Calculated properties

| Formula | Symmetry | System | Functional | Remark | Result | expt. |
|---|---|---|---|---|---|---|
| Hf2ZrTiSi4 | Pm | +4.5% biaxial strain in the (001) plane | PET-MAD-S 1.6 (machine-learned potential) | - | cell volume per atom 17.5 Å3/atom | - |
| orthorhombic TiCoSi | Pnma | - | PBEsol | - | cell volume per atom 12.7 Å3/atom | - |
| HfVS4 | R-3m | - | PBE | - | N(E) within ~0.2 eV of E<sub>F</sub> 0.447 states/eV per atom; spin polarization around the Fermi energy 65.28 %; maximum atom-resolved spin moment 1.652 μ_B | - |
| cubic PbSiO<sub>3</sub> (lead metasilicate) | Pm-3m | - | PBE | - | cell volume per atom 10.5 Å3/atom | PbSiO3 (P2/c): volume 14.79 Å³/atom (diffraction) |
| orthorhombic BaCaGa<sub>4</sub>O<sub>8</sub> | Imm2 | +2% biaxial strain in the (001) plane | PET-OMAD-S (machine-learned potential) | - | cell volume per atom 14.2 Å3/atom | unstrained BaCaGa4O8 (Imm2): volume 14.01 Å³/atom (293 K, diffraction) |
| trigonal CeCuGeH | P-3m1 | - | SevenNet-l3i5+D3(BJ) (machine-learned potential) | - | cell volume per atom 15.4 Å3/atom | - |
| orthorhombic perovskite BTO | - | +3% biaxial strain in the (001) plane | PBE0 | - | computed E<sub>gap</sub> 4.25 eV | unstrained BaTiO3 (tetragonal, P4mm): band gap 3.26 eV (298 K) |
| SrAu2O4 | I41/a | - | HSE06@PBE | - | computed E<sub>gap</sub> 3.39 eV | - |
| hexagonal Hf<sub>2</sub>Al<sub>3</sub>C<sub>4</sub> | P6<sub>3</sub>/mmc | - | r2SCAN | - | formation energy from the elements -0.70 eV per atom | - |
| InF3 | P321 | - | LAK | doubtful: it includes the strain energy of another functional's geometry | formation energy from the elements -2.96 eV per atom | InF3 (R-3c): formation enthalpy -1189.9 kJ/mol (298 K) |
| trigonal ordered InSe<sub>0.5</sub>S<sub>0.5</sub> | P-3m1 | +1% biaxial strain in the (0001) plane | PBE+D3(BJ) | - | (0001) out-of-plane strain -0.701 % | - |
| monoclinic GaAlO<sub>3</sub> | Cm | - | MACE-MPA-0 (machine-learned potential) | - | cell volume per atom 10.3 Å3/atom | - |
| hexagonal Co<sub>2</sub>AgAu | P-6m2 | +1.5% uniaxial strain along [1-100] | PBEsol | - | avg. transverse strain ε<sub>T</sub> -0.543 % | - |
| hexagonal molybdenum phosphide | - | -1.2% biaxial strain in the (0001) plane | PBE | - | N(E) within ~0.2 eV of E<sub>F</sub> 0.376 states/eV per atom; mean Fermi velocity ⟨v<sub>F</sub>⟩ 6.394 10⁵ m/s; energy difference ΔE with respect to the unstrained lattice 4.997 meV atom⁻¹; mean in-plane stress σ<sub>∥</sub> (positive = tensile) -4.657 GPa | - |
| Mn3IrN | P-4m2 | -1.6% uniaxial strain along [100] | PBE | - | computed E<sub>gap</sub> 0.00 eV | - |
| rhombohedral Cd<sub>2</sub>PI | R3m | -0.75% biaxial strain in the (0001) plane | PBE+D3(BJ) | without LO-TO splitting | highest phonon wavenumber at q = 0 (without LO–TO splitting) 310 cm-1 | - |